We ran DFT (PBE) on tetragonal Ge2O6SnTi (space group P4/mmm) and found that its volume per atom is 12.6 Å³/atom.
When V5B2Si (space group I4/mcm) is calculated with AM05, the volume per atom is 10.9 Å³/atom. In experiments on it, the volume is 11.38 Å³/atom (diffraction).
We ran DFT (r2SCAN) on tetragonal Ge2SiSn (space group P-4m2) (+1.2% uniaxial strain along [001]) and found that its volume per atom is 24.9 Å³/atom.
We ran DFT (PBE) on tetragonal GeSi (space group I-4m2) and found that its volume per atom is 17.2 Å³/atom.
When Sn2BiTaO6 (space group I4/m) is calculated with SevenNet-0 (machine-learned potential), the volume per atom is 15.2 Å³/atom.
We ran PBE+U on orthorhombic CsO2V (space group Cmce) and found that its volume per atom is 21.6 Å³/atom.
We ran PET-MAD-S 1.6 (machine-learned potential) on tetragonal O6Pb2SnTi (space group I4/m) (-1% biaxial strain in the (100) plane) and found that its volume per atom is 12.7 Å³/atom.
We ran PET-OMat-S (machine-learned potential) on rhombohedral HgTe2Zn (space group R-3m) and found that its volume per atom is 26.8 Å³/atom.
We ran rev-vdW-DF2 on tetragonal HfO6Pb2Sn (space group P4mm) (P4mm order with 67% unlike pairs) and found that its volume per atom is 14.3 Å³/atom.
We ran PET-MAD-S 1.6 (machine-learned potential) on orthorhombic NbNi3 (space group Pmmn) (-1% biaxial strain in the (001) plane) and found that its volume per atom is 11.9 Å³/atom. When unstrained NbNi3 (Pmmn) is measured, the volume is 12.32 Å³/atom (diffraction).
We ran SevenNet-l3i5 (machine-learned potential) on hexagonal CoSi (cobalt monosilicide) (space group P63/mmc) (started as NiAs type) and found that its volume per atom is 12.6 Å³/atom.
When rhombohedral Te3Zr2 (space group R-3) (+0.5% uniaxial strain along [0001]) is calculated with MACE-MPA-0 (machine-learned potential), the volume per atom is 28.7 Å³/atom.
When rhombohedral Ga2Se2Te (space group R3m) is calculated with DFT-LDA, the volume per atom is 22.6 Å³/atom. In experiments on Ga2Se2Te (I41md), the volume is 28.26 Å³/atom (diffraction).
When cubic NiAl (nickel monoaluminide) (space group P213) is calculated with DFT (PBE), the volume per atom is 12.4 Å³/atom. In experiments on NiAl (Pm-3m), the volume is 11.96 Å³/atom (diffraction).
When tetragonal GaIn2P2Sb (space group I4mm) is calculated with DFT-LDA, the volume per atom is 21.4 Å³/atom.
We ran PBE+U on trigonal TiO2 (titanium(IV) oxide) (space group P3221) and found that its volume per atom is 20.5 Å³/atom. Measurements on TiO2 (P42/mnm) find a volume of 10.38 Å³/atom (diffraction).